First-principles data

Compound	Symmetry	Case	Theory	Remark	Result	measured
Ag1 Ge2 Pd1 Sr1	#22	-	r2SCAN+rVV10	-	density of states within about 0.4 eV of the Fermi level 0.425 states/eV per atom	-
Hf1 Rh6 Zr1	#123	-	PET-OMat-S (machine-learned potential)	-	elastic constant C44 142.3 GPa; Poisson's ratio (Hill average) 0.285; longitudinal speed of sound in a polycrystal 5.498 km/s; transverse speed of sound in a polycrystal 3.015 km/s; elastic Debye temperature 402.8 K	-
rock-salt ZrN	#225	-	DFT (r2SCAN)	-	resistivity at 300 K 14.4 μΩ cm	resistivity 20 μΩ cm (ceramic)
stannite Cu2HgSnSe4	-	-	DFT (PBEsol)	-	formation energy -0.26 eV/atom	-
Ba1 Ga2 Se2 Te2	#66	-	PET-MAD-S 1.6 (machine-learned potential)	-	volume 32.8 Å³/atom	-
HfMoGe	Pnma	+4.5% biaxial strain in the (100) plane	DFT (PBEsol)	-	computed band gap 0.00 eV	-
LiNbSO6	R3	-	TASK	-	computed band gap 3.14 eV	-
Cu3 Se3 Te1 V1	#160	-	LDA+U	doubtful	mean electronic relative permittivity 8.528; long-wavelength refractive index (mean over directions) 2.920	-
Au2GeSb	R-3m	-	r2SCAN+SOC	doubtful: it includes the strain energy of another functional's geometry	formation energy 0.07 eV/atom	-
GeBi4Te7	P-3m1	-0.8% uniaxial strain along [11-20]	evGW0@PBEsol	-	computed smallest direct gap 0.797 eV	unstrained GeBi4Te7 (P-3m1): band gap 0.21 eV (powder, temperature dependence of resistivity in the intrinsic region)
Fe2 P1 Si1 Y1	#107	-	r2SCAN+SOC	-	density of states within about 0.2 eV of the Fermi level 0.485 states/eV per atom	-
Na1 Sb1 Se2	#166	-	BLYP+U	-	computed band gap 0.68 eV	Na1 Sb1 Se2 (Fm-3m): band gap 1.3 eV (298 K, approximate)
Ir3 Mg1 Nb2	#123	-	DFT (PBEsol)	-	computed band gap 0.00 eV	-
Se3 Sn1 Te1 Zn3	#156	-	r2SCAN+rVV10	-	formation energy -0.56 eV/atom	-
Bi1 P1 Si1 Zn1	#24	-	rSCAN	-	computed smallest direct gap 0.223 eV	-
Cu3 Hf1	#221	with the lattice vectors of VCu3	DFT (r2SCAN)	without LO-TO splitting	highest zone-center phonon 243 cm-1	-